First-principles data

With an estimate of Ce³⁺'s light (r2SCAN+U ΔSCF and a learned potential's force constants), we obtain for Ca2Cs7H11 [I4/mmm, No. 139] an estimated Ce³⁺ Stokes shift of 0.24 eV and an estimated PL linewidth of each Ce(III) doublet component at room temperature of 277 meV.
Calculations on AlLaLi2O4 [I-42m, No. 121] with an estimate of Ce³⁺'s light (PBEsol ΔSCF and a learned potential's force constants) yield an estimated Ce³⁺ Stokes shift of 0.20 eV and an estimated PL linewidth of each Ce(III) doublet component at room temperature of 184 meV.
Calculations on AlCaLuO4 [Pnma, No. 62] (site: Lu) with an estimate of Ce³⁺'s light (r2SCAN+U ΔSCF and a learned potential's force constants) yield an estimated Ce³⁺ Stokes shift of 0.47 eV and an estimated PL linewidth of each Ce(III) doublet component at room temperature of 296 meV.
With an estimate of Ce³⁺'s light (r2SCAN+U ΔSCF and a learned potential's force constants), we obtain for RbBa2Sr2Ca2H5S4 [Ccce] an estimated Ce³⁺ Stokes shift of 0.38 eV and an estimated PL linewidth of each Ce(III) doublet component at room temperature of 324 meV.
With an estimate of Ce³⁺'s light (PBEsol ΔSCF and a learned potential's force constants), we obtain for Al8Ba8NO39Sr7Y9 [Pm, No. 6] (site: Y1) an estimated Ce³⁺ Stokes shift of 0.29 eV and an estimated PL linewidth of each Ce(III) doublet component at room temperature of 223 meV.
With an estimate of Ce³⁺'s light (r2SCAN+U ΔSCF and a learned potential's force constants), we obtain for AlLa3O6 [Cmc2_1, No. 36] an estimated Ce³⁺ Stokes shift of 0.53 eV and an estimated PL linewidth of each Ce(III) doublet component at room temperature of 301 meV.
With an estimate of Ce³⁺'s light (PBEsol ΔSCF and a learned potential's force constants), we obtain for Al2Ca2O7Si [P2_1, No. 4] an estimated Ce³⁺ Stokes shift of 0.28 eV and an estimated PL linewidth of each Ce(III) doublet component at room temperature of 221 meV.
Calculations on Cs3I9Y2 [C2/c, No. 15] with an estimate of Ce³⁺'s light (PBEsol ΔSCF and a learned potential's force constants) yield an estimated Ce³⁺ Stokes shift of 0.31 eV and an estimated PL linewidth of each Ce(III) doublet component at room temperature of 214 meV.
Calculations on SrLaAlGeN4 [I-4] (site: Sr) with an estimate of Ce³⁺'s light (PBEsol ΔSCF and a learned potential's force constants) yield an estimated Ce³⁺ Stokes shift of 0.40 eV and an estimated PL linewidth of each Ce(III) doublet component at room temperature of 253 meV.
With an estimate of Ce³⁺'s light (PBEsol ΔSCF and a learned potential's force constants), we obtain for orthorhombic LaO3Y [Pnma, No. 62] an estimated Ce³⁺ Stokes shift of 0.35 eV and an estimated PL linewidth of each Ce(III) doublet component at room temperature of 234 meV.
Calculations on GdO3Si [P2_1/c, No. 14] with an estimate of Ce³⁺'s light (PBEsol ΔSCF and a learned potential's force constants) yield an estimated Ce³⁺ Stokes shift of 0.27 eV and an estimated PL linewidth of each Ce(III) doublet component at room temperature of 225 meV.
Calculations on CaLuO4Sc [Pnma, No. 62] with an estimate of Ce³⁺'s light (PBEsol ΔSCF and a learned potential's force constants) yield an estimated Ce³⁺ Stokes shift of 0.35 eV and an estimated PL linewidth of each Ce(III) doublet component at room temperature of 240 meV.